When the (110) surface of Zr8N3O2 in C2/m, monoclinic (16.5 Å film) is calculated with vdW-DF3-opt2 (remark: doubtful: it includes the strain energy of another functional's geometry), the surface energy is 2.04 J/m2.
When Ge2Si3C3 in Amm2, orthorhombic is calculated with WC, the electronic density of states near the Fermi level (within about 0.4 eV) is 0.118 states/eV per atom.
We ran PBEsol+DMFT on Hf2ZrNbN4 in R-3m, rhombohedral and found that its highest long-lived on-site d-electron moment in the paramagnetic (PM) phase is 0.135 Bohr magnetons, its maximum instantaneous local moment of a d shell is 1.610 Bohr magnetons and its quasiparticle mass enhancement 1/Z is 1.052.
Experiment gives US2O9 (P-1) a = 6.478, b = 6.842, c = 8.001 Å (on the paper's own axes). When US2O9 in P-1 is calculated with PBEsol, the unit-cell parameter a is 6.606 angstrom, the length of lattice vector b is 6.878 angstrom and the lattice parameter c is 8.108 angstrom.